HfSiSe in P4/nmm, no. 129 by PBE → net moment 0.00 μB/atom
ThCr2Si2-type Co$_2$ScSi$_2$ by r2SCAN → net moment 0.00 μB/atom
Sr2PCl in Fd-3m by r2SCAN+rVV10 → energy of formation -1.98 eV/atom
(001) Ru$_2$BaAsP surface in P4/mmm, no. 123, another cut by r2SCAN → surface energy 0.94 J/m2
(11$\bar{2}$0) Rh$_2$Al$_2$ZnO$_7$ surface in R3m, no. 160 by r2SCAN → ionization energy 5.19 eV
InIr$_2$Zr$_2$ in P4/mbm, no. 127 by r2SCAN → net moment 0.00 μB/atom
Si: silicon with 1 B and 3 O added, and 1 Si removed, in charge state −1, structure 887a03 by PBEsol → energy from the start -0.07 eV
(113) TiGeSb surface in P4/nmm, no. 129 by r2SCAN → work function 4.59 eV
CsIn2F7 in Cmmm by r2SCAN → density 5.19 g/cm³, energy above competing phases 2 meV/atom, cohesive energy 4.07 eV/atom
InTh$_2$Ge$_2$ in P4/mbm, no. 127 by r2SCAN → net moment 0.00 μB/atom
FeLa$_2$LiO$_6$ in R$\bar{3}$, no. 148 by r2SCAN+U → largest atomic moment 2.65 μB, magnetisation 0.00 T, lead of parallel spins over the best other order -9 meV per magnetic atom
Na2BiTaO6 in R3 by HSE06 → calculated band gap 2.83 eV
LaCoO3 in R-3c, element: O, temperature: 1200, vacancies: 2 by PET-MAD, by classical dynamics → activation energy of O's diffusion with 2% of its sites empty, in dynamics under a universal potential 0.11 eV
NbAsS$_2$ in R$\bar{3}$m, no. 166 by r2SCAN → density 4.39 g/cm³, cohesive energy 4.70 eV/atom, states at Fermi level 0.27 per eV per atom
rock salt AgI by HSE06 → calculated least direct gap 3.55 eV; vs lab value: AgI (P63mc): band gap 2.8 eV
NiPtGe in P4/nmm by r2SCAN → net moment 0.00 μB/atom